## C40 WAl2
mBEEF results
DOS near EF (about ±0.2 eV): 0.725 states/eV per atom

## MgMnRhPt (space group F-43m)
HSEsol results
DOS near EF (about ±0.2 eV): 0.223 states/eV per atom
spin polarization near the Fermi level: -22.84 %
Voigt–Reuss–Hill shear modulus: 81.41 GPa
E_Hill: 208.6 GPa
elastic tensor component C11: 236.4 GPa
elastic tensor component C12: 120.2 GPa

## Y2Ni2Al (space group Immm, No. 71)
mBEEF results
DOS near EF (about ±0.2 eV): 0.672 states/eV per atom

## Ru2NiAl3 (space group P4/mmm), +0.8% uniaxial strain along [001]
LAK results
DOS near EF (about ±0.2 eV): 0.504 states/eV per atom

## YCo2As2 (space group I4/mmm, No. 139)
WC results
DOS near EF (about ±0.2 eV): 0.465 states/eV per atom
spin polarization near the Fermi level: -7.91 %
largest local spin magnetic moment μ_spin: 0.692 Bohr magnetons
E_MAE (easy axis > 0): 0.079 meV atom⁻¹
MCA energy density (+ easy axis, − easy plane): 0.823 MJ/m³
orbital magnetic moment μL of the most magnetic species: 0.049 Bohr magnetons

## Cr2PdTe6 (space group P-31m, No. 162)
OFR2 results
DOS near EF (about ±0.2 eV): 0.401 states/eV per atom
spin polarization near the Fermi level: 28.85 %
largest local spin magnetic moment μ_spin: 2.863 Bohr magnetons

## Mn5Ni (space group Amm2, No. 38)
GGA-PBEsol results
DOS near EF (about ±0.2 eV): 1.308 states/eV per atom

## Ta5Ru (space group Cmmm, No. 65), +1.5% shear strain between [010] and [100]
HSE06 results
DOS near EF (about ±0.2 eV): 0.615 states/eV per atom
strain energy: 0.637 meV atom⁻¹
σ_shear: 0.875 GPa

## InPSTe2 (space group Imm2, No. 44), at 1 GPa
GGA-PBEsol results
remark: doubtful: it relaxed to a cell whose proportions differ from the given one's by over 8%
DOS near EF (about ±0.2 eV): 0.423 states/eV per atom

## B2 RhAl (space group Pm-3m, No. 221), -1% biaxial strain in the (110) plane
TASK results
DOS near EF (about ±0.2 eV): 0.252 states/eV per atom
average vF: 6.286 10⁵ m/s

## Sr2Au2InGa5 (space group C2, No. 5)
GGA-PBEsol results
DOS near EF (about ±0.2 eV): 0.374 states/eV per atom
Voigt–Reuss–Hill shear modulus: 29.45 GPa
E_Hill: 77.03 GPa
polycrystalline Poisson's ratio ν (Hill average): 0.308
longitudinal acoustic velocity (polycrystalline average): 3.643 km s⁻¹
speed of sound (shear waves, polycrystal): 1.920 km s⁻¹

## TaCoIr (space group Cmcm, No. 63), on the lattice of TaCoNi
HISS results
DOS near EF (about ±0.2 eV): 0.463 states/eV per atom

## TiCoPtAl (space group F-43m, No. 216), +2.4% uniaxial strain along [001]
WC results
DOS near EF (about ±0.2 eV): 0.771 states/eV per atom
average vF: 2.480 10⁵ m/s
spin polarization near the Fermi level: -1.22 %
largest local spin magnetic moment μ_spin: 1.064 Bohr magnetons
E_MAE (easy axis > 0): -0.062 meV atom⁻¹
MCA energy density (+ easy axis, − easy plane): -0.722 MJ/m³

## Hf7AlN2 (space group Fm-3m, No. 225)
HSE06 results
DOS near EF (about ±0.2 eV): 0.752 states/eV per atom
Voigt–Reuss–Hill shear modulus: 62.88 GPa
E_Hill: 166.5 GPa
elastic tensor component C11: 236.0 GPa
elastic tensor component C12: 118.9 GPa
elastic tensor component C44: 65.95 GPa

## SrPdCu4 (space group P-6m2, No. 187), -1.5% biaxial strain in the (0001) plane
GGA-PBEsol results
remark: doubtful: the k-mesh, or the interpolation on it, may be too coarse
DOS near EF (about ±0.2 eV): 0.276 states/eV per atom

## In3AsSb2 (space group Cm, No. 8), +0.8% uniaxial strain along [010]
HSE06 results
DOS near EF (about ±0.2 eV): 0.338 states/eV per atom

## B2 TiAu (space group Pm-3m, No. 221), at 5 GPa
LDA (VWN) results
DOS near EF (about ±0.2 eV): 1.767 states/eV per atom
average vF: 2.616 10⁵ m/s
largest local spin magnetic moment μ_spin: 0.001 Bohr magnetons
experiment: TiAu (orthorhombic Pmma) at ambient pressure: ordered moment = 0.15 μB (for Ti, neutron diffraction)

## Zr3Co2Cu3 (space group P-62m), -0.75% uniaxial strain along [0001]
LDA results
DOS near EF (about ±0.2 eV): 0.896 states/eV per atom

## FeCoIn (space group P63/mmc)
PBEsol+SOC results
DOS near EF (about ±0.2 eV): 0.886 states/eV per atom
largest local spin magnetic moment μ_spin: 2.622 Bohr magnetons
largest absolute orbital contribution to an atom's magnetic moment: 0.079 Bohr magnetons

## CuInGe2O6 (space group R3, No. 146)
LDA results
DOS near EF (about ±0.2 eV): 0.444 states/eV per atom

## Sc6Sn2O (space group P-3m1, No. 164)
r²SCAN results
DOS near EF (about ±0.2 eV): 1.169 states/eV per atom

## PtPd2Zn6 (space group C2/m, No. 12)
HSE06 results
DOS near EF (about ±0.2 eV): 0.203 states/eV per atom

## MgSnSTe (space group Amm2, No. 38)
WC results
DOS near EF (about ±0.2 eV): 0.037 states/eV per atom

## TiPdCuIn (space group F-43m)
HSE06 results
DOS near EF (about ±0.2 eV): 0.330 states/eV per atom
average vF: 4.525 10⁵ m/s